Q: What does r²SCAN give for Y3LuCo4 in Cm?
A: The min. Co–1NN distance is 2.188 angstrom and the longest center-to-vertex distance in the Co coordination polyhedron is 2.196 angstrom.

Q: What does r²SCAN give for orthorhombic CaLaGaSi in Amm2, orthorhombic?
A: The electron-phonon coupling constant λ is 0.201 and the electron mean free path at 300 K is 8.395 nm.

Q: What does GGA-PBEsol give for tetragonal In2Se5 in I4/m, tetragonal?
A: The calculated band gap is 1.2 eV.

Task: estimate the GGA-PBEsol result for cubic Sr2NF in Fd-3m, cubic.
Answer: m_e* 0.34 m0

Q: What does LDA give for rhombohedral EuNi3 in R-3m, rhombohedral?
A: The near-Fermi-level density of states (DOS, window half-width ≈ 0.2 eV) is 3.236 states/eV per atom, the mean Fermi speed is 0.936 10⁵ m/s, the spin polarisation in the vicinity of the Fermi level is 73.08 % and the highest spin magnetic moment among all atomic sites is 6.560 μB.

Q: What does r²SCAN give for orthorhombic Ti3TaNb2Mn3Ru3 in Cmm2, orthorhombic?
A: The average distance d_avg from Ta to the 14 nearest atoms is 2.832 angstrom.

Task: estimate the GGA-PBEsol result for AgZnAsO4 in I-4.
Answer: E_form -1.1 eV/atom

Q: What does HSE06+BSE give for cubic Li4HF3 in Pm-3m, cubic?
A: The E_B of the lowest-lying direct exciton is 1.663 eV, the energy of the first bright exciton is 6.960 eV and the index of refraction n at a wavelength of 589 nm accounting for electron-hole attraction is 1.602.

Q: What does PBEsol+D3(BJ) give for In5P4As in Imm2 (remark: doubtful: the gap is so narrow that the bands may be inverted)?
A: The m_e* is 0.02 m0.

Q: What does GGA-PBEsol give for rhombohedral In3B4P6As in R3m, rhombohedral?
A: The near-Fermi-level density of states (DOS, window half-width ≈ 0.4 eV) is 0.192 states/eV per atom.

Task: estimate the r²SCAN result for tetragonal RuPt2Ag in P4/mmm, tetragonal.
Answer: calculated band gap 0.0 eV

Task: estimate the DD-r2SCANH result for orthorhombic ordered KBr0.5Cl0.5 in Cmmm, orthorhombic.
Answer: calculated smallest valence-to-conduction band gap at the same k-point 8.236 eV

Task: estimate the rVV10 result for rhombohedral Mo2PdTe3Se3 in R3, rhombohedral (remark: doubtful).
Answer: volume 25 Å³ per atom

Q: What does MACE-MPA-0 (machine-learned potential) give for rhombohedral La6MoO12 in R-3, rhombohedral ((10-10) in-plane biaxial strain of +1.5%)?
A: The volume is 16 Å³ per atom.

Task: estimate the r²SCAN result for monoclinic Sc2SnTe in C2/m, monoclinic.
Answer: near-Fermi-level density of states (DOS, window half-width ≈ 0.4 eV) 0.245 states/eV per atom and maximum zone-centre vibrational frequency of the computational cell 220.7 1/cm

Q: What does GGA-PBEsol give for cubic Ti6GaSi in Pm-3, cubic (remark: without LO-TO splitting)?
A: The highest phonon wavenumber at q = 0 (without LO–TO splitting) is 325 1/cm.

Q: What does r2SCAN+rVV10 give for orthorhombic Ni2Te in Cmcm, orthorhombic (+1.5% biaxial (010) strain at constant perpendicular cell length)?
A: The near-Fermi-level density of states (DOS, window half-width ≈ 0.2 eV) is 1.084 states/eV per atom, the E_strain is 3.010 meV/atom and the average of the two in-plane principal stresses (tension taken as positive) is 1.619 GPa.

Q: What does r2SCAN+rVV10+SOC give for monoclinic Sn3Se4TeS in Cm, monoclinic?
A: The hole eff. mass (directional harmonic avg.) is 0.454 m0.

Q: What does r²SCAN give for tetragonal YHfZn4 in P4/mmm, tetragonal?
A: The near-Fermi-level density of states (DOS, window half-width ≈ 0.2 eV) is 0.535 states/eV per atom, the free-carrier plasma energy averaged over all directions is 5.136 eV, the intraband plasma frequency ω_p (E ∥ ab) is 5.399 eV, the bare c-axis plasma frequency ω_p,c is 4.566 eV, the ρ × λ (directional average) is 11.31 10⁻¹⁶ Ω m² and the resistivity–mean free path product in the basal plane is 10.21 10⁻¹⁶ Ω m².

Task: estimate the GGA-PBEsol result for monoclinic Cd2Zr3O8 in C2/m, monoclinic ([001] axis strained uniaxially by -0.8%) (remark: without LO-TO splitting).
Answer: highest phonon wavenumber at q = 0 (without LO–TO splitting) 650 1/cm

Task: estimate the GGA-PBEsol result for tetragonal GaSb4P2As3 in I-4m2, tetragonal.
Answer: volume 27 Å³ per atom

Q: What does HSE give for monoclinic Cu2SiS3 ([010]–[100] shear strain: +5.4%)?
A: The calculated smallest valence-to-conduction band gap at the same k-point is 2.490 eV, the E_strain is 6.217 meV/atom and the shearing stress is 2.060 GPa.
In the lab, unstrained Cu2SiS3 (Cc) shows a band gap of 2.56 eV (powder).

Task: estimate the GGA-PBEsol result for orthorhombic ordered Ba0.5Ca0.5SnO3 in Imm2, orthorhombic (remark: without LO-TO splitting).
Answer: highest phonon wavenumber at q = 0 (without LO–TO splitting) 715 1/cm

Q: What does evGW0@r2SCAN give for Ba2ScAsO6 in Fm-3m?
A: The calculated band gap is 5.5 eV.

Task: estimate the HSE result for trigonal MgPb3Sn2Se6 in P3m1, trigonal ([11-20]–[1-100] shear strain: +5.4%) (remark: doubtful: the cells may differ in a second way, such as a distortion that only some of them made, so their differences needn't come from the stated change).
Answer: calculated band gap 0.2 eV

Q: What does r²SCAN give for Al2CO in R-3m?
A: The frequency of the lowest Γ-point optical mode (negative values denote imaginary frequencies) is 156.3 1/cm, the lattice thermal conductivity (κ_xx + κ_yy + κ_zz)/3 at 300 K is 15.37 W m⁻¹ K⁻¹, the in-plane (⊥ c) lattice thermal conductivity at 300 K is 16.01 W m⁻¹ K⁻¹ and the average lattice thermal conductivity of the isotopically pure crystal at 300 K is 15.38 W m⁻¹ K⁻¹.

Task: estimate the rVV10 result for Cu2TiBr6 in R-3.
Answer: bulk modulus B 22 GPa

Q: What does rev-vdW-DF2 give for orthorhombic Ca2BiSb2 in Immm, orthorhombic (+2.4% biaxial (100) strain at constant perpendicular cell length) (remark: without LO-TO splitting)?
A: The highest phonon wavenumber at q = 0 (without LO–TO splitting) is 162 1/cm.

Q: What does LDA (VWN) give for monoclinic Ag2CuZn in C2/m, monoclinic?
A: The near-Fermi-level density of states (DOS, window half-width ≈ 0.2 eV) is 0.261 states/eV per atom and the mean Fermi speed is 11.34 10⁵ m/s.

Q: What does HSE give for tetragonal BaZnGa2Al in I-4m2, tetragonal?
A: The near-Fermi-level density of states (DOS, window half-width ≈ 0.2 eV) is 0.275 states/eV per atom.

Task: estimate the optPBE-vdW result for IrNiCu2 in Pmm2.
Answer: volume 13 Å³ per atom

Q: What does PET-OMat-S (machine-learned potential) give for rhombohedral Zn3InSnSe2 in R-3m, rhombohedral?
A: The frequency of the lowest Γ-point optical mode (negative values denote imaginary frequencies) is -43.00 1/cm.